Computed values

Calculations on PbS4SnZn (space group R3m, No. 160) with DFT (LDA) yield an enthalpy of formation of -0.49 eV per atom. Calculations on In2SSe2 (space group P-3m1, No. 164) with PBE+D3(BJ) yield a bulk modulus B_0 of 34 GPa. Calculations on Zr2Sn3Se10 (space group C2/m) (+1% biaxial strain in the (100) plane) with PBE+D3(BJ) yield a length of lattice vector a of 13.70 Å, a b-axis length of 3.828 Å, a length of lattice vector c of 14.66 Å, a density of 5.771 g cm⁻³, a mean nearest-neighbour (NN) spacing of 2.712 Å and a minimum distance from Se to its nearest neighbors of 2.688 Å. Calculations on rhombohedral KNbO3 with SCAN (remark: doubtful) yield a m_h* (harmonic average over directions) of 1.700 m_0. Calculations on trirutile-type F6Li2Ti (uniaxial ε_[100] = -1.5%, ε_⊥ = 0) with DFT-PBE yield a mean nearest-neighbour (NN) spacing of 1.921 Å, a minimum distance from Li to its nearest neighbors of 2.033 Å and a maximum first-shell Li–neighbour separation r_max of 2.113 Å. Calculations on O6PbSrTi2 (space group Fm-3m, No. 225) (+1.5% strain applied along the [111] axis) with DFT-HSE06 yield a calculated smallest valence-to-conduction band gap at the same k-point of 3.197 eV. With TPSS, we obtain for CHf3N5Zr3 (space group Cm, No. 8) (+3% strain applied along the [100] axis) a volume per atom of 12.2 A^3/atom. With HSE06@PBE, we obtain for ordered W0.75Mo0.25O3 (space group Pmm2, No. 25) (-4.5% biaxial strain in (001), no Poisson relaxation) a calculated band gap of 1.98 eV. Calculations on FeMnTi2 (space group P4/mmm, No. 123) with DFT-PBEsol yield a density of electronic states g(E) within roughly 0.2 eV on either side of the Fermi level of 0.644 states/eV per atom, a mean carrier speed at the Fermi energy of 3.841 10⁵ m/s, a spin polarization ratio near the Fermi energy of -34.59 % and a largest single-site spin moment (m_max) of 0.626 Bohr magnetons. Calculations on MoSTe (space group R3m, No. 160) (biaxially strained by -1.5% in the (0001) plane) with PBE+D3(BJ) yield a wavenumber of the lowest-lying optical phonon at the Brillouin zone centre (negative if imaginary) of 162.3 1/cm. With DFT-PBE, we obtain for B1 ClLi an aggregate compressional wave velocity V_P of 5.369 km/s, a transverse sound velocity v_t of the polycrystalline aggregate of 3.156 km/s and a Debye temperature (elastic) of 404.9 K. Experiment gives it a longitudinal speed of sound of 5.256 km/s (rock salt, 295 K, Hill average of measured single-crystal constants, ultrasonic pulse), a transverse speed of sound of 3.06 km/s (at 298 K) and a Debye temperature of 420 K (from measurements near half the Debye temperature). Calculations on a sheet of SnPt3S2Se6 (-0.8% uniaxial strain along a shortest lattice vector) with PET-OMat-S (machine-learned potential) yield an energy difference ΔE with respect to the unstrained lattice of 0.480 meV/atom and a uniaxial stress as force per unit width (positive for tension) of -0.499 N/m. Calculations on Al2IrPt (space group P4/mmm, No. 123) with WC yield an enthalpy of formation of -0.93 eV per atom. With DFT-PBEsol, we obtain for Ba2GeO4 (space group Pnma, No. 62) (external pressure of 6 GPa) a length of lattice vector a of 7.436 Å, a b-axis length of 5.716 Å, a length of lattice vector c of 10.14 Å, a density of 6.341 g cm⁻³, a mean nearest-neighbour (NN) spacing of 1.981 Å and an average nearest-neighbor distance at the 4-coordinate Ge site of 1.754 Å. As measured, Ba2GeO4 (orthorhombic, Pnma) at ambient pressure has a density of 5.71 g/cm³. Calculations on BaMnSb2 (space group I4/mmm, No. 139) with SevenNet-l3i5 (machine-learned potential) yield an enthalpy of formation of -0.48 eV per atom. With DFT (LDA), we obtain for Br6RhRu (space group P-31m, No. 162) (remark: doubtful: the smearing may have much effect on the result) a net spin moment of 0.03 μB/atom.